Simulation summary

FeCo3Ge in Cmcm | SevenNet-l3i5 (machine-learned potential) | volume 11.5 Å^3/atom
In3GaN4 in R-3m | GFN1-xTB (tight binding) | volume 13.4 Å^3/atom
C3H6N2S in P21/c | HSE06+D3(BJ) | volume 9.4 Å^3/atom; vs expt.: volume = 9.55 Å³/atom (120 K, diffraction)
W3MoCu2Co10 in P4/mmm, under 7.5 GPa | EAM (force field) | volume 11.9 Å^3/atom
CaPb2Ti3O9 in Cmmm, under 4.5 GPa | PET-OMat-S (machine-learned potential) | volume 12.0 Å^3/atom
MnZn in P4/mmm, moments aligned in the same direction | PBEsol | volume 12.8 Å^3/atom; vs expt.: MnZn (Pm-3m): volume = 14.47 Å³/atom (diffraction)
BeCd4S5 in I-4, +0.75% biaxial strain in the (001) plane | HSE06 | volume 22.8 Å^3/atom
IrRu4Ag3 in P3m1 | PBEsol | volume 14.5 Å^3/atom
Cu2HgSiS2Se2 in Fmm2 | r2SCAN | volume 20.9 Å^3/atom
Ti3AlC in Pm-3m | SevenNet-l3i5 (machine-learned potential) | volume 14.6 Å^3/atom
TaCoAg in Cmcm, -1.6% uniaxial strain along [010] | PBEsol | volume 14.8 Å^3/atom
LaAlS3 in Pm-3m | LDA | volume 19.3 Å^3/atom
C10H10Br2O2 in Cc, under 2 GPa | HSE06+D3 | volume 9.9 Å^3/atom; vs expt.: C10H10Br2O2 (Cc) at ambient pressure: volume = 11.84 Å³/atom (295 K, diffraction)
W3Mo2Ru3 in Pm, under 15 GPa | MACE-MPA-0 (machine-learned potential) | volume 14.5 Å^3/atom
Cu3Ti-type Cu3Sn, ε_[010] = +1.2%, uniaxial | PET-OMAD-S (machine-learned potential) | volume 13.8 Å^3/atom; vs expt.: unstrained Cu3Sn (Pmmn): volume = 14.05 Å³/atom (diffraction)
C2H5N11O2 in P-1, under 3 GPa | rVV10 | volume 9.1 Å^3/atom; vs expt.: C2H5N11O2 (P-1) at ambient pressure: volume = 10.44 Å³/atom (153 K, diffraction)
C8H4As2 in P21/c, under 4.5 GPa | HSE06+D3(BJ) | volume 11.2 Å^3/atom
Sr2LuIn3O8 in R-3m | HSE06 | volume 15.3 Å^3/atom
ScRhPtSn in I-4m2 | r2SCAN | volume 16.9 Å^3/atom
double perovskite barium magnesium tungstate | r2SCAN | volume 13.4 Å^3/atom; vs expt.: volume = 13.32 Å³/atom (diffraction)
Cs2CdTiO4 in I-4 | HSE06 | volume 20.6 Å^3/atom
La3CuSnSe7 in P63 | PBEsol | volume 25.4 Å^3/atom
Mg3Zn4Si2 in P-62m | HSE06 | volume 17.1 Å^3/atom
cubic Laves phase CaPd2 | MACE-MPA-0 (machine-learned potential) | volume 19.4 Å^3/atom
Cd2Hg3S5 in R3m, ε_[1-100] = -1.2%, uniaxial | HSE06 | volume 25.8 Å^3/atom
ZnSnSCl2 in Cmcm, +0.8% uniaxial strain along [001] | rev-vdW-DF2 | volume 22.5 Å^3/atom
ferrocene (C10H10Fe) in P21/c, under 3 GPa | rVV10 | volume 7.7 Å^3/atom
COTe in R3m | HSE06+D3 | volume 30.2 Å^3/atom
Ti4Pd2Si3Ge in Amm2 | HSE06 | volume 14.8 Å^3/atom
Mg2SnTe4 in I-42m | PET-MAD-S 1.6+D3(BJ) (machine-learned potential) | volume 35.1 Å^3/atom
Zr2MnIr2CuAl2 in P-4m2, P-4m2 order with 33% unlike pairs | PBEsol | volume 14.8 Å^3/atom
Mo5Pd in Cmmm | r2SCAN | volume 15.6 Å^3/atom